First-principles data

- InNiZnSc (#216): LDA V/N 15 Å3/atom
- Sn2HfS3Se3 (P3m1): HSE06+D3(BJ) ΔH_f -0.9 eV/atom
- CdGeO3 ilmenite (R-3): PBEsol V/N 11 Å3/atom; vs observed: CdGeO3 (C2/c): volume = 12.98 Å³/atom (diffraction)
- Ga2SrS2Se2 (#66): r2SCAN relative permittivity ε_r (electronic contribution, averaged over directions) 5.210, directionally averaged long-wavelength refractive index 2.283
- Al7Cu (#123), fixed AgAl7 cell: r2SCAN-L (remark: doubtful) electronic DOS in a window of about ±0.2 eV centered on the Fermi energy 0.363 states/eV per atom
- fergusonite NbLaO4, -1.2% (001) biaxial strain: r2SCAN ε_s 23; vs observed: unstrained NbLaO4 (C2/c): static permittivity = 19.3 (ceramic, at microwave frequency)
- MoTa2HfO6 (#146): r2SCAN V/N 12 Å3/atom
- Cs3FrBr4 (#65), -2.25% (010) biaxial strain: r2SCAN+D3(BJ)-ATM min. optical phonon freq. at Γ (imag. as negative) 19.65 1/cm, relative permittivity ε_r (electronic contribution, averaged over directions) 2.554, directionally averaged long-wavelength refractive index 1.598
- ordered PbS0.6Te0.4 (#119): MACE-MPA-0 (machine-learned potential) (remark: without LO-TO splitting) highest-frequency Γ mode without LO–TO splitting 156 1/cm
- GaAg2BSe3S (#1): r2SCAN+D3(BJ) harmonic average of the effective mass of holes over crystal directions 0.753 m0, ΔH_mix relative to Ag2GaBS4 (I-4) and Ag2GaBSe4 (I-4) -0.333 meV per atom
- LaMg2Ca (#225): r2SCAN min. optical phonon freq. at Γ (imag. as negative) 140.0 1/cm
- CdB2O4 (#66), +1.6% axial strain in the [100] direction: HSE06+BSE n(589 nm) with excitonic effects 1.880
- MoTiSi (#189): LDA (remark: doubtful: the average over energy may be far from the value at the Fermi level itself, and can even change the other way) electronic DOS in a window of about ±0.2 eV centered on the Fermi energy 0.950 states/eV per atom
- Pt5GaP (P4/mmm), -1.5% uniaxial strain along [110]: r2SCAN+SOC V/N 15 Å3/atom
- Ga3BP4 (#25): r2SCAN V/N 18 Å3/atom
- B20 RuGe (#198), +2% axial strain in the [111] direction: GW (G₀W₀@HSE06) (remark: doubtful) calculated min. direct gap 0.590 eV; vs observed: unstrained RuGe (B20 cubic, P213): band gap = 0.15 eV (ceramic, electrical resistivity)
- AlYSc3N5 (#107): r2SCAN (remark: without LO-TO splitting) highest-frequency Γ mode without LO–TO splitting 818 1/cm
- BaNiZnCl6 (P312): r2SCAN (remark: without LO-TO splitting) highest-frequency Γ mode without LO–TO splitting 274 1/cm
- ordered AlAs0.75Sb0.25 (#160): LDA isotropic aggregate V_S 3.152 km/s, elastic-constant Debye temperature T_D 362.7 K
- PbLi2 (#63): MACE-MPA-0 (machine-learned potential) (remark: without LO-TO splitting) highest-frequency Γ mode without LO–TO splitting 331 1/cm
- WN2 (#227): r2SCAN V/N 26 Å3/atom; vs observed: WN2 (R-3m): volume = 13.18 Å³/atom (diffraction)
- CdZn3Te4 (Pmm2): r2SCAN min. optical phonon freq. at Γ (imag. as negative) 39.95 1/cm, isotropic average of the lattice thermal conductivity tensor at 300 K 7.670 W/m-K, lattice thermal conductivity (κ_xx + κ_yy + κ_zz)/3 at 300 K with one isotope per element 7.864 W/m-K
- GaCdCuS3 (#8), +3% (001) biaxial strain: PBE0 calculated band gap 2.0 eV
- ZnMgGeS4 (#82), -2.4% axial strain in the [110] direction: optB88-vdW energy difference ΔE with respect to the unstrained lattice 2.292 meV per atom, applied uniaxial stress (σ > 0 for tension) -1.634 GPa